Within DFT-PBE, OsPAs (Pmn21) (at 6 GPa) (remark: doubtful) is found to have a mean electronic relative permittivity of 18.90 and a long-wavelength refractive index (mean over directions) of 4.347.

Hf4Fe5Ni3 (P63/mmc) was studied in DFT-PBE, where its volume equals 13.9 Å³/atom.

LaSc2S4Br (P4/mmm) was studied in DFT-PBE (remark: without LO-TO splitting), where its highest zone-center phonon frequency equals 300 cm-1.

A15 Ta3Au (Pm-3n) (+1.5% biaxial strain in the (110) plane) was studied in SevenNet-0 (machine-learned potential), where its volume equals 18.2 Å³/atom. In the lab, unstrained Ta3Au (Pm-3n) shows a volume of 17.78 Å³/atom (diffraction).

TaWSe2Te2 (P3m1) was studied in optB88-vdW, where its density of states within about 0.2 eV of the Fermi level equals 0.515 states/eV per atom.

Within PBE0, ZnNi3O4 (R-3m) is found to have a net magnetic moment of 0.00 μB/atom.

Within LAK, AgIn2 (C2/m) (remark: doubtful: it includes the strain energy of another functional's geometry) is found to have a formation energy of 0.10 eV/atom.

ZrWMo4N6 (P3m1) (at 8 GPa) was studied in DFT-PBEsol, where its change in volume equals -2.143 %.